Calculated properties

| Formula | Symmetry | System | Functional | Remark | Result | experiment |
|---|---|---|---|---|---|---|
| Hf3S4Se2 | - | two-dimensional structure, -1.5% biaxial strain in its plane | DFT (r2SCAN) | - | hole mass (harmonic mean over directions) 0.229 m_e; energy relative to the unstrained cell 6.082 meV/atom; mean in-plane stress, positive in tension -1.623 N/m | - |
| Ti2CdSi | Pmmm | - | DFT (PBEsol) | - | computed band gap 0.00 eV | - |
| ZnCdSSe | Pmc21 | - | PBE0@PBE | - | computed band gap 2.75 eV | Cd0.5Zn0.5S0.5Se0.5 (wurtzite, P63mc): band gap = 2.45 eV (film, 300 K, optical transmission) |
| VTi3O8 | P63mc | - | hybrid DFT (HSE06) | - | magnetic moment 0.08 μB/atom | - |
| ZrHfCN | R3m | - | PW91 | - | density of states within about 0.2 eV of the Fermi level 0.251 states/eV per atom | - |
| ordered MoS0.25Se1.75 | P3m1 | - | rev-vdW-DF2 | - | volume 20.1 Å³/atom | - |
| TiSi3O8 | C2 | - | DFT (PBEsol) | - | formation energy -2.91 eV/atom | - |
| PdIrSi2 | Pmm2 | - | PET-OMat-S (machine-learned potential) | - | bulk modulus 184 GPa | - |
| PtHf3S8 | P2/m | - | GLLB-SC | - | computed smallest direct gap 1.821 eV | - |
| CrBaSb2 | I4/mmm | - | DFT (PBEsol) | - | volume 28.8 Å³/atom | - |
| Cu2Pb | I4/mmm | on the lattice of MgCu2 | DFT (r2SCAN) | - | mean distance to the nearest neighbour 2.521 Å; mean distance from the Pb site to its 14 nearest neighbours 2.834 Å | - |
| cubic perovskite SnSrO3 | - | - | DFT-LDA | - | formation energy -2.57 eV/atom | - |
| MoNbS4 | P-3m1 | +0.8% biaxial strain in the (0001) plane | r²SCAN+D3(BJ) | - | strain normal to the (0001) plane -0.262 % | - |
| Sn8AuSb | C222 | +1.5% biaxial strain in the (001) plane | DFT (PBEsol) | - | volume 27.7 Å³/atom | - |
| In2Hf4CN | P-3m1 | - | PET-OMat-S (machine-learned potential) | - | lowest optical phonon at the zone centre (negative if imaginary) 45.21 cm⁻¹ | - |
| IrPd2PtSi4 | Pm | - | DFT (PBEsol) | - | density of states within about 0.2 eV of the Fermi level 0.225 states/eV per atom | - |
| WC-type MoN | P-6m2 | - | LAK | - | density of states within about 0.2 eV of the Fermi level 0.517 states/eV per atom; mean Fermi velocity 6.621 10⁵ m/s | - |
| SnGaNi6 | P-6m2 | +3.6% biaxial strain in the (0001) plane | DFT (PBE) | - | volume 12.8 Å³/atom | - |
| CuCaO2 | P4/mmm | on the lattice of CaFeO2 | PBE+U | - | computed band gap 0.00 eV | unstrained CuCaO2 (P4/mmm): band gap = 1.5 eV |
| Hg2SnBr6 | - | sheet | DFT (PBE) | - | electron affinity 4.80 eV | - |
| alpha-TiO | C2/m | - | DFT (PBEsol) | - | lattice constant a 9.206 Å; lattice constant b 4.123 Å; lattice constant c 5.761 Å; density 5.082 g/cm³; mean distance to the nearest neighbour 2.019 Å; β of the conventional cell 107.4 ° | a = 5.862, b = 4.143, c = 9.342 Å (monoclinic vacancy-ordered Ti5O5, A12/m1 setting, X-ray powder diffraction, on the paper's own axes), density = 4.93 g/cm³ (α, monoclinic, theoretical density) |
| TaCr2CN2 | Amm2 | - | DFT (r2SCAN) | - | magnetic moment 0.15 μB/atom | - |
| ZnFe2Rb3F9 | P63/mmc | - | DFT (r2SCAN) | - | largest spin moment on one atom 3.670 μB | - |
| Co4V2TiZrSi4 | Pm | +1% biaxial strain in the (001) plane | DFT (PBE) | - | lattice constant a 6.197 Å; lattice constant b 3.696 Å; lattice constant c 6.890 Å; density 6.199 g/cm³; mean distance to the nearest neighbour 2.380 Å; shortest distance from Si to its first shell of neighbours 2.260 Å | - |
| LaBi2FeO6 | R3 | - | PET-OMat-S (machine-learned potential) | - | lowest optical phonon at the zone centre (negative if imaginary) 75.65 cm⁻¹ | - |
| TaBiCa2O6 | Pmm2 | - | r²SCAN+rVV10 | doubtful | hole mass (harmonic mean over directions) 1.209 m_e | - |
| YKS2 | R-3m | - | DFT (PBE) | - | formation energy -1.92 eV/atom | - |
| ordered Si0.5Ge0.125Sn0.375 | P2 | -1% biaxial strain in the (001) plane | DFT (r2SCAN) | - | lattice constant a 5.808 Å; lattice constant b 5.863 Å; lattice constant c 5.926 Å; density 4.453 g/cm³; mean distance to the nearest neighbour 2.478 Å; shortest distance from Sn to its first shell of neighbours 2.571 Å | - |
| ordered Sn0.5Ge0.25Si0.25 | R3m | +2.4% uniaxial strain along [11-20] | DFT (PBE) | - | volume 29.3 Å³/atom | - |
| VSnGe2 | Pmm2 | on the lattice of SnSiGe2 | DFT (PBEsol) | - | mean distance to the nearest neighbour 2.469 Å; mean distance from the V site to its 4 nearest neighbours 2.507 Å | - |
| BiGaCu6 | P-6m2 | +1% biaxial strain in the (0001) plane, other dimensions held | DFT (PBE) | doubtful | energy relative to the unstrained cell 1.309 meV/atom | - |
| SnGeHfSiO8 | Imm2 | - | DFT (r2SCAN) | - | electron effective mass 0.33 m_e | - |